Within rSCAN, a two-dimensional (2D) nanosheet of STeW is found to have a theoretical band-gap energy of 1.49 eV.

PbMgFeH6 (F-43m) was studied in SevenNet-0 (machine-learned potential), where its volume per atom equals 8.9 A^3/atom.

Within HSE06+D3(BJ), Bi<sub>2</sub>ITe (R-3m) (biaxial ε<sub>∥</sub> = -2.4%, (0001) plane) (remark: doubtful: the step to a band edge, which was taken from another method's bands, may not hold here) is found to have a theoretical band-gap energy of 0.30 eV.

Within DFT (PBE), Ge<sub>4</sub>NiPd<sub>2</sub>Pt (Pm) (-1% strain applied along the [100] axis) is found to have an electronic density of states near the Fermi level (within about 0.2 eV) of 0.330 states/eV per atom, an energy difference ΔE with respect to the unstrained lattice of 0.561 meV per atom and a uniaxial tensile stress (negative in compression) of -1.202 GPa.

Within DFT (PBEsol), CuPt<sub>2</sub> (I4/mcm) is found to have a ρ of 17.80 g cm⁻³, a mean distance to the closest neighbouring atom of 2.480 Å, a cell parameter a of 6.079 Å, a c of 4.580 Å and a mean distance d<sub>avg</sub> of the 5 nearest atoms from the Pt site of 2.585 Å.

cubic lead hafnate (optimized from Pm-3m input geometry) was studied in DFT (PBE), where its volume per atom equals 14.5 A^3/atom. As measured, PbHfO3 (Pbam) has a volume of 13.97 Å³/atom (diffraction).

Within HSE06@PBE, CsLuHf2O6 (Pmm2) is found to have a theoretical band-gap energy of 5.67 eV.

Within r2SCAN meta-GGA, iron diboride (Pnma) (biaxial ε<sub>∥</sub> = -1%, (010) plane) is found to have a maximum distance from B to its first-shell neighbors of 2.193 Å and a strain component in the direction normal to (010) of 0.426 %.

tetragonal perovskite PTO (biaxial ε<sub>∥</sub> = +2.4%, (001) plane) was studied in GW (G0W0@LDA), where its theoretical smallest direct gap equals 3.231 eV.

AsB<sub>3</sub>PSb (Imm2) was studied in MACE-MPA-0 (machine-learned potential), where its Voigt–Reuss–Hill shear modulus equals 62.79 GPa, its Young's modulus E in the Hill approximation equals 166.0 GPa, its Poisson's ratio ν<sub>H</sub> in the Hill approximation equals 0.322, its theoretical Vickers hardness (H<sub>v</sub>, empirical model) equals 9.481 GPa, its longitudinal sound speed in the polycrystalline material equals 6.948 km/s and its transverse wave speed c<sub>T</sub> in a polycrystalline solid equals 3.560 km/s.

Within HSE06 hybrid DFT, Pb<sub>2</sub>STe (P4/mmm) is found to have a theoretical band-gap energy of 0.54 eV.

Within DFT (PBEsol), MgO<sub>8</sub>Zn<sub>7</sub> (Cm) is found to have a cell parameter a of 21.59 Å, a lattice constant b of 3.247 Å, a c of 5.606 Å, a ρ of 5.338 g cm⁻³, a mean distance to the closest neighbouring atom of 1.971 Å and an angle between the a and c axes of the conventional cell of 105.0 degrees.

Within DFT-LDA, SnHgSeTe (R3m) is found to have an electronic density of states near the Fermi level (within about 0.2 eV) of 0.434 states/eV per atom, a ⟨v<sub>F</sub>⟩ of 6.982 10⁵ m/s, a Voigt–Reuss–Hill shear modulus of 18.43 GPa, a Young's modulus E in the Hill approximation of 50.24 GPa, a c<sub>11</sub> of 88.02 GPa and a c<sub>12</sub> of 47.20 GPa.

Al<sub>2</sub>As<sub>3</sub>Ga (P3m1) (biaxial ε<sub>∥</sub> = +1%, (11-20) plane) was studied in r2SCAN meta-GGA, where its volume per atom equals 23.2 A^3/atom.

A two-dimensional (2D) nanosheet of GeSe<sub>2</sub>Sn (+2% in-plane biaxial strain) was studied in DFT (PBE), where its hole effective mass (harmonic mean over directions) equals 0.195 m₀.

RuSi2 (Fm-3m) was studied in DFT (PBEsol), where its electronic density of states near the Fermi level (within about 0.2 eV) equals 0.734 states/eV per atom and its ⟨v<sub>F</sub>⟩ equals 5.722 10⁵ m/s.